Within r²SCAN+SOC, IrPtSn4 (space group P4/mmm) ((001) biaxial strain, ε = +0.8%) is found to have a mean atomic volume of 22 Å^3/atom.
Within r²SCAN+D3(BJ)-ATM, AuO2Y (space group R-3m) is found to have a calculated direct band gap of 3.002 eV.
AgBi3S6 (space group P-1) (uniaxial [010] strain of +1.6%, laterally clamped) was studied in r2SCAN meta-GGA (remark: without LO-TO splitting), where its highest-frequency Γ mode without LO–TO splitting equals 311 cm^-1.
Within r²SCAN+SOC, CdTe2Zn (space group Pmm2) ((001) biaxial strain, ε = +1%) is found to have a calculated direct band gap of 1.060 eV.
Within rev-vdW-DF2, GeMgO3 (space group P21/m) (remark: without LO-TO splitting) is found to have a highest-frequency Γ mode without LO–TO splitting of 834 cm^-1. As measured, GeMgO3 (R-3) has a highest zone-centre phonon of 722 cm⁻¹ (powder, Raman and infrared spectroscopy).
In4BAs2PSb2 (space group Cm) (-0.8% biaxial strain in the (001) plane) was studied in r²SCAN+D3(BJ)-ATM, where its E(ε) − E(0) equals 1.178 meV atom⁻¹ and its average in-plane normal stress (+ tensile, − compressive) equals -0.898 GPa.
BaCaSi4 (space group C2221) was studied in HISS, where its speed of sound (shear waves, polycrystal) equals 3.284 km/s and its elastic Debye temperature θ_D equals 381.0 K.
Au3MgTi2 (space group P4/mmm) was studied in DFT-LDA, where its net magnetization equals 0.0 μB per atom.